Computed values

| Crystal | Space group | Case | experimental value | Method | Result |
|---|---|---|---|---|---|
| indium aluminum selenide InAlSe3 | Cmc21 | biaxial ε_∥ = -1.5%, (010) plane | - | r2SCAN+D3(BJ) | strain energy 4.398 meV atom⁻¹; average in-plane stress (tensile positive) -1.842 GPa |
| C10H4Cl4N2O2 | C2/c | at 3 GPa | - | r2SCAN+D3(BJ) | calculated band-gap energy 2.64 eV |
| O6 Se1 Y2 | I-42m | biaxial ε_∥ = -3%, (110) plane | - | r2SCAN | strain energy 21.71 meV atom⁻¹; average in-plane stress (tensile positive) -8.531 GPa |
| titanite-type CaGe2O5 | C2/c | - | - | M06 | calculated E_g^dir 5.327 eV |
| As1 Cr1 S2 | C2/m | - | - | HSE06 | mean atomic volume 19.1 Å3/atom |
| ordered MoS0.5Se1.5 | P3m1 | - | - | r2SCAN+D3(BJ) | mean atomic volume 19.8 Å3/atom |
| silver tetrathioarsenate (Ag3AsS4) | Pmn21 | - | - | HSE06 | calculated band-gap energy 1.72 eV |
| iron silicide Fe5Si7 | I4mm | biaxial ε_∥ = -1%, (001) plane | - | SevenNet-l3i5 (machine-learned potential) | strain energy 1.802 meV atom⁻¹; average in-plane stress (tensile positive) -2.383 GPa |
| NbVO5 | Cc | +2% uniaxial strain along [010] | - | r2SCAN | calculated band-gap energy 2.37 eV |
| Au3VS3Te | R3m | - | - | r2SCAN | harmonic mean of the directional hole effective masses 0.631 m_e; Hill shear modulus 15.53 GPa; VRH-averaged elastic modulus E 40.49 GPa; elastic constant C11 59.01 GPa; elastic constant C12 24.39 GPa |
| Fe-Pd-Ni compound Fe5PdNi6 | Cmmm | - | - | PBEsol+DMFT | largest long-lived d-shell local moment in the paramagnetic state 2.389 μB; max. d-shell μ_inst 2.669 μB |
| ramsdellite TiO2 | Pnma | - | volume 11.43 Å³/atom (diffraction) | PBEsol | mean atomic volume 11.3 Å3/atom |